Sc₄As₃Te [Cmmm, orthorhombic] by LDA -> E_f -1.47 eV/atom
CsMg₄P₂As [P4/mmm, tetragonal] by r²SCAN -> E_f -0.81 eV/atom
GeSnS3Te [P3m1] by HSE06+D3(BJ) -> E_f -0.27 eV/atom
Sn₅SSe₂Te₂ [I4mm, tetragonal] by rev-vdW-DF2 -> E_f -0.40 eV/atom
Y4AgAl3 [Pmmm] by rev-vdW-DF2 -> E_f -0.42 eV/atom
Ga₂AlAsSb₂ [Imm2, orthorhombic] by LAK (remark: doubtful: it includes the strain energy of another functional's geometry) -> E_f -0.33 eV/atom
WNi₂ [Immm, orthorhombic] by SevenNet-0 (machine-learned potential) -> E_f -0.15 eV/atom
CuAu-ordered copper gallium disulfide [P-4m2, tetragonal] by r2SCAN+D3(BJ) (remark: doubtful: it includes the strain energy of another functional's geometry) -> E_f -0.75 eV/atom
V₂Al₃ [C2/m, monoclinic] by r2SCAN+SOC -> E_f -0.28 eV/atom
HfIrCu [Cmcm] by GGA-PBEsol -> E_f -0.60 eV/atom
TiNb₂Sn [P4₂/mmc, tetragonal] by BEEF-vdW -> E_f -0.18 eV/atom
La3PdAl3Si2 [P-62m] by HSE -> E_f -0.80 eV/atom
YCu₄Zn₂ [I4/mmm, tetragonal] by r²SCAN -> E_f -0.24 eV/atom
Cu₃Sn₄ [C2/m, monoclinic] by LDA (remark: doubtful: it includes the strain energy of another functional's geometry) -> E_f -0.03 eV/atom
Ti₄S₃Se₃Te₂ [P3m1, trigonal] by LDA (remark: doubtful: it includes the strain energy of another functional's geometry) -> E_f -1.12 eV/atom
gamma-Ge3N4 [Fd-3m] by RPA@r2SCAN -> E_f -0.04 eV/atom [observed: Ge3N4 (phase not stated): formation enthalpy -15.1 kcal/mol (298 K)]
Cd₅ZnTe₂S₂Se₂ [Cm, monoclinic] by PET-OMat-S (machine-learned potential) -> E_f -0.56 eV/atom
HfTiNi₆ [P-6m2, hexagonal] by HSE -> E_f -0.42 eV/atom
Sr₂CN₂F₂ [P-3m1, trigonal] by GGA-PBEsol -> E_f -2.20 eV/atom
CrB-type HfAl [Cmcm, orthorhombic] by r2SCAN+rVV10 -> E_f -0.45 eV/atom [observed: formation enthalpy -79.79 kJ/mol, or -0.4135 eV/atom (direct synthesis calorimetry)]
AlGaB2Sb3As [Pm] by SevenNet-l3i5 (machine-learned potential) -> E_f 0.22 eV/atom
Au₂As [Fm-3m, cubic] by GAM -> E_f 0.26 eV/atom
BaAg3Ga [I4mm] by PET-OMAD-S (machine-learned potential) -> E_f -0.21 eV/atom
BaAl2C2 [P-3m1] by GGA-PBEsol -> E_f -0.01 eV/atom